| Formula | Space group | System | experiment | Functional | Remark | Volume [Å³/atom] |
|---|---|---|---|---|---|---|
| CaMg₂Ru | Cmcm | - | - | vdW-DF2 | - | 23 |
| LiLuO2 | I41/amd | - | - | AM05 | - | 12 |
| BaReF₆ | R3̄m | - | - | HSE | - | 15 |
| FePt₃Cu₂ | P4/mmm | - | - | GGA-PBEsol | - | 13 |
| Ag2InAsSe4 | I-4 | - | - | GGA-PBEsol | - | 27 |
| TaNb₂Ni₂Al₇ | Cm | - | - | GGA-PBEsol | - | 15 |
| UPt | Cmcm | +1.2% biaxial strain in the (001) plane | unstrained UPt (Cmcm): volume 21.93 Å³/atom (diffraction) | GGA-PBEsol | doubtful: a label or description may not fit the structure that was computed | 20 |
| ordered MgS₀.₁₂₅Se₀.₈₇₅ | P3m1 | -4.5% (0001) biaxial strain | - | HSE | - | 24 |
| In4NAs3 | Pmm2 | -0.75% biaxial strain in the (001) plane | - | GGA-PBEsol | - | 24 |
| CaSnO3 | R-3 | -1.5% biaxial strain in the (0001) plane | unstrained CaSnO3 (R-3): volume 13.29 Å³/atom (diffraction) | GGA-PBEsol | - | 13 |
| IrAlO₄ | I4₁md | - | - | GGA-PBEsol | - | 10 |
| Y2WMoGe2C | Cm | -1.5% uniaxial strain along [001] | - | GGA-PBEsol | - | 18 |
| Sc4PdCu2Ga | R-3m | -1% biaxial strain in the (11-20) plane | - | r²SCAN | - | 18 |
| Ca2Ag8BiSb | P-4m2 | - | - | MACE-MPA-0 (machine-learned potential) | - | 22 |
| GeSn₂Zn₃O₆ | P4mm | P = 3 GPa | - | r2SCAN+rVV10 | - | 14 |
| cubic perovskite SrFeO3 | Pm-3m | +2% biaxial strain in the (111) plane | - | CHGNet 0.3.0 (machine-learned potential) | - | 12 |